Computed values

Q: What does r²SCAN+D3(BJ) give for In3GaSe2S2 [P3m1] (+3% biaxial strain in the (0001) plane, other dimensions held)?
A: The electron effective mass is 0.18 m_e.

Task: estimate the GGA-PBE result for zirconium silicon sulfide [No. 129].
Answer: lowest optical phonon at the zone centre (negative if imaginary) 129.9 cm⁻¹

Task: estimate the LDA result for Pb3Si5 [No. 156] (remark: doubtful: it includes the strain energy of another functional's geometry).
Answer: formation energy 0.31 eV/atom

Q: What does HSE give for Ba2FeVO6 [No. 25] (-4.5% isotropic strain within the (100) plane)?
A: The largest spin moment on one atom is 3.766 μB.

In the lab, Te (P3121) shows a volume of 34.00 Å³/atom (diffraction).
Task: estimate the vdW-DF-cx result for tellurium [No. 221].
Answer: volume 32.4 Å³/atom

Task: estimate the r²SCAN+D3(BJ) result for Al4Se3S [No. 156].
Answer: lowest optical phonon at the zone centre (negative if imaginary) 20.94 cm⁻¹

In experiments on Au (Fm-3m), the volume is 16.96 Å³/atom (diffraction).
Q: What does GGA-PBE give for Au [Fm-3m]?
A: The volume is 17.9 Å³/atom.

Q: What does PET-OMat-S (machine-learned potential) give for CsHgBr3 [P63/mmc]?
A: The formation energy is -1.13 eV/atom.